DFT results

Calculations on AgIn(SO4)2 (space group R-3) with r2SCAN meta-GGA yield an elastic constant (C15) of 1.5 GPa.
With r2SCAN+U, we obtain for CuNiF5 (space group P-1) an elastic constant (C11) of 163 GPa, an elastic constant (C12) of 19.0 GPa, an elastic constant (C13) of 30.4 GPa, an elastic constant (C22) of 55.3 GPa, an elastic constant (C23) of 40.8 GPa and an elastic constant (C33) of 108 GPa.
With r2SCAN meta-GGA, we obtain for InCrS2 (space group Cm) an elastic constant (C44) of 36.5 GPa, an elastic constant (C55) of 13.6 GPa, an elastic constant (C66) of 8.0 GPa, an elastic constant (C15) of 0.4 GPa, an elastic constant (C25) of 2.2 GPa and an elastic constant (C35) of -2.4 GPa.
With r2SCAN meta-GGA, we obtain for Ti2NiP5 (space group Pnma) an elastic constant (C11) of 246 GPa, an elastic constant (C12) of 90.0 GPa, an elastic constant (C13) of 72.0 GPa, an elastic constant (C22) of 296 GPa, an elastic constant (C23) of 80.1 GPa and an elastic constant (C33) of 274 GPa.
Calculations on VCr2Pt9 (space group P4/mmm) with r2SCAN meta-GGA yield an elastic constant (C11) of 351 GPa, an elastic constant (C12) of 192 GPa, an elastic constant (C13) of 191 GPa, an elastic constant (C33) of 350 GPa, an elastic constant (C44) of 114 GPa and an elastic constant (C66) of 123 GPa.
Calculations on Ba2Pd2SbAs (space group P-6m2) with r2SCAN+rVV10 yield an elastic constant (C11) of 113 GPa, an elastic constant (C12) of 74.5 GPa, an elastic constant (C13) of 30.8 GPa, an elastic constant (C33) of 82.7 GPa and an elastic constant (C44) of 25.4 GPa.
With r2SCAN meta-GGA, we obtain for InGeF7 (space group P2_1) an elastic constant (C44) of 48.6 GPa, an elastic constant (C55) of 15.7 GPa, an elastic constant (C66) of 87.1 GPa, an elastic constant (C15) of 4.8 GPa, an elastic constant (C25) of 4.2 GPa and an elastic constant (C35) of 16.5 GPa.
Calculations on HfZr5N4 (space group C2/m) with r2SCAN meta-GGA yield an elastic constant (C46) of 5.2 GPa.
With r2SCAN meta-GGA, we obtain for SrPd2Si (space group Cmcm) (remark: elastically unstable) an elastic constant (C44) of 12.4 GPa, an elastic constant (C55) of 41.7 GPa and an elastic constant (C66) of -0.9 GPa.
Calculations on Y3Ni7B2 (space group P63/mmc) with r2SCAN meta-GGA yield an elastic constant (C11) of 247 GPa, an elastic constant (C12) of 95.1 GPa, an elastic constant (C13) of 93.3 GPa, an elastic constant (C33) of 264 GPa and an elastic constant (C44) of 65.8 GPa.
Calculations on NaAu(CN3S2)2·3H2O (space group P-1) with r2SCAN+rVV10 yield an elastic constant (C11) of 24.6 GPa, an elastic constant (C12) of 8.4 GPa, an elastic constant (C13) of 8.7 GPa, an elastic constant (C22) of 36.8 GPa, an elastic constant (C23) of 19.3 GPa and an elastic constant (C33) of 50.2 GPa.
With r2SCAN+U, we obtain for Fe2ScO2(BO3) (space group Pbam) an elastic constant (C11) of 270 GPa, an elastic constant (C12) of 114 GPa, an elastic constant (C13) of 104 GPa, an elastic constant (C22) of 349 GPa, an elastic constant (C23) of 96.4 GPa and an elastic constant (C33) of 230 GPa.
Calculations on Sr2Co2CP2 (space group C2/m) with r2SCAN meta-GGA yield an elastic constant (C44) of 52.6 GPa, an elastic constant (C55) of 49.6 GPa, an elastic constant (C66) of 45.0 GPa, an elastic constant (C15) of -2.1 GPa, an elastic constant (C25) of 15.7 GPa and an elastic constant (C35) of -14.0 GPa.
With r2SCAN meta-GGA, we obtain for BaS4O13 (space group C2/c) an elastic constant (C46) of 4.1 GPa.
Calculations on Ag2AuTe5 (space group C2/m) with r2SCAN+rVV10 yield an elastic constant (C44) of 12.3 GPa, an elastic constant (C55) of 13.9 GPa, an elastic constant (C66) of 11.9 GPa, an elastic constant (C15) of -2.3 GPa, an elastic constant (C25) of -1.3 GPa and an elastic constant (C35) of -2.1 GPa.
With r2SCAN meta-GGA, we obtain for Er3GaS6 (space group Cmc21) an elastic constant (C11) of 151 GPa, an elastic constant (C12) of 38.3 GPa, an elastic constant (C13) of 44.9 GPa, an elastic constant (C22) of 123 GPa, an elastic constant (C23) of 36.1 GPa and an elastic constant (C33) of 150 GPa.
Calculations on Sr7GeN6 (space group Pbcn) with r2SCAN meta-GGA yield an elastic constant (C11) of 109 GPa, an elastic constant (C12) of 32.1 GPa, an elastic constant (C13) of 48.8 GPa, an elastic constant (C22) of 139 GPa, an elastic constant (C23) of 36.4 GPa and an elastic constant (C33) of 124 GPa.
Calculations on LaMg4Ga2 (space group Cmmm) with r2SCAN meta-GGA yield an elastic constant (C44) of 44.0 GPa, an elastic constant (C55) of 47.3 GPa and an elastic constant (C66) of 43.8 GPa.
With r2SCAN meta-GGA, we obtain for V4BC2 (space group Cmcm) an elastic constant (C11) of 497 GPa, an elastic constant (C12) of 177 GPa, an elastic constant (C13) of 147 GPa, an elastic constant (C22) of 426 GPa, an elastic constant (C23) of 208 GPa and an elastic constant (C33) of 482 GPa.
Calculations on 2H-MoSe2 (space group P6_3/mmc) with r2SCAN+rVV10 yield an elastic constant (C11) of 182 GPa, an elastic constant (C12) of 47.8 GPa, an elastic constant (C13) of 14.6 GPa, an elastic constant (C33) of 37.8 GPa and an elastic constant (C44) of 8.4 GPa. In the lab, MoSe2 (P63/mmc) shows a C11 of 191 GPa (single crystal, micro-Brillouin light scattering), a C12 of 49 GPa (single crystal, micro-Brillouin light scattering), a C33 of 54.9 GPa (femtosecond pump-probe) and a C44 of 17.75 GPa (Raman spectroscopy).
With r2SCAN meta-GGA, we obtain for Ru4Al13 (space group C2/m) an elastic constant (C44) of 70.5 GPa, an elastic constant (C55) of 90.1 GPa, an elastic constant (C66) of 87.7 GPa, an elastic constant (C15) of -1.0 GPa, an elastic constant (C25) of 8.5 GPa and an elastic constant (C35) of -5.6 GPa.
Calculations on MgZn3F8 (space group Cm) with r2SCAN meta-GGA yield an elastic constant (C44) of 15.4 GPa, an elastic constant (C55) of 12.4 GPa, an elastic constant (C66) of 12.9 GPa, an elastic constant (C15) of 4.5 GPa, an elastic constant (C25) of -3.5 GPa and an elastic constant (C35) of 1.4 GPa.
Calculations on KYbP2O7 (space group P21/c) with r2SCAN meta-GGA yield an elastic constant (C46) of -2.0 GPa.
With r2SCAN+rVV10, we obtain for Ba8AsN4 (space group C2/m) an elastic constant (C46) of 4.7 GPa.